Task: estimate the GGA-PBE result for Ti3CoPd2Ge3 (titanium cobalt palladium germanide) (space group Amm2).
Answer: cell volume per atom 15 Å3/atom

Q: What does PBEsol+D3 give for LaAgO2 (space group P-6m2) (-4.5% biaxial strain in the (0001) plane)?
A: The D(EF) is 0.028 states/eV per atom.

Task: estimate the GGA-PBEsol result for ordered Hf0.5Zr0.5SiO4 (space group I-4m2) (-3% (001) biaxial strain).
Answer: calculated minimum direct band gap 5.489 eV

Q: What does r2SCAN meta-GGA give for ordered Hf0.5Zr0.5GeO4 (space group P2)?
A: The conduction-band effective mass is 0.50 m0.

Task: estimate the DFT-LDA result for ordered GaSb0.5As0.5 (space group P-4m2).
Answer: cell volume per atom 25 Å3/atom

Q: What does GGA-PBEsol give for FePt2Ni3 intermetallic (space group P4/mmm) (+1% (001) biaxial strain)?
A: The magnetization M is 0.9 μB per atom.

Task: estimate the r2SCAN meta-GGA result for wolframite-type ScNbO4 (space group P2/c) (+1% (001) biaxial strain).
Answer: maximum distance from O to its first-shell neighbors 2.222 Å and (001) out-of-plane strain -0.848 %

Q: What does GGA-PBEsol give for Ga4P3Sb (space group Amm2) (+0.5% uniaxial strain along [100])?
A: The strain energy is 0.180 meV atom⁻¹ and the uniaxial stress σ (positive in tension) is 0.566 GPa.

Q: What does HSE06@PBE give for AlInO3 (aluminum indium oxide) (space group R3c) (+1.6% (0001) biaxial strain)?
A: The calculated minimum direct band gap is 3.853 eV.

Task: estimate the DFT-LDA result for Ge2Sc2Te5 (space group Cm).
Answer: directionally averaged hole effective mass (harmonic mean) 0.241 m0

Task: estimate the r2SCAN meta-GGA result for Pd.
Answer: bulk modulus B 186 GPa
In the lab, it shows a bulk modulus of 189 GPa (fcc).

Task: estimate the GGA-PBE result for La2BiScO6 (lanthanum bismuth scandium oxide) (space group P4/mmm) (remark: doubtful: it includes the strain energy of another functional's geometry).
Answer: heat of formation -2.4 eV/atom

Task: estimate the GFN1-xTB (tight binding) result for zincblende Si0.5Ge0.5.
Answer: cell volume per atom 23 Å3/atom

Q: What does rev-vdW-DF2 give for ordered Sn0.25Si0.75O2 (space group P2/m)?
A: The conduction-band effective mass is 0.41 m0.

Task: estimate the GGA-PBEsol result for ordered Ga0.5Al0.5P (space group P3m1).
Answer: cell volume per atom 20 Å3/atom

Q: What does PET-OMAD-S (machine-learned potential) give for HfMo5CN5 (space group P3m1)?
A: The cell volume per atom is 10 Å3/atom.

Q: What does GGA-PBEsol give for Cs2NaLaCl6 (cesium sodium lanthanum chloride) (space group P4/mmm)?
A: The bulk modulus B is 20 GPa.

Q: What does GGA-PBE give for Cu?
A: The cell volume per atom is 12 Å3/atom.
When it is measured, the volume is 11.60 Å³/atom (diffraction).

Q: What does PET-OMat-S (machine-learned potential) give for a sheet of ordered As2S1.5Se1.5 (strained +1% along both in-plane axes)?
A: The strain energy is 0.900 meV atom⁻¹ and the mean in-plane stress (σxx + σyy)/2 (negative in compression) is 0.395 N/m.

Task: estimate the PET-OMat-S (machine-learned potential) result for PbSiS3 (space group R3c) (ε_[0001] = -1%, uniaxial).
Answer: strain energy 0.229 meV atom⁻¹ and uniaxial stress σ (positive in tension) -0.202 GPa

Task: estimate the GGA-PBE result for L12 Pd3Au (+2% (110) biaxial strain) (remark: doubtful).
Answer: mean magnitude of the group velocity on the Fermi surface 2.465 10⁵ m/s

Q: What does GGA-PBEsol give for Fe2CoPd intermetallic (space group P4/mmm) (-4.5% (001) biaxial strain, out-of-plane dimension fixed)?
A: The magnetization M is 1.8 μB per atom.

Task: estimate the GFN1-xTB (tight binding) result for InN (indium nitride) (+0.5% (0001) biaxial strain).
Answer: strain energy 0.365 meV atom⁻¹ and mean in-plane normal stress in the tension-positive convention 0.671 GPa

Q: What does RPBE give for Cu3Al2 intermetallic (space group C2/m) (+1% (001) biaxial strain)?
A: The cell volume per atom is 13 Å3/atom.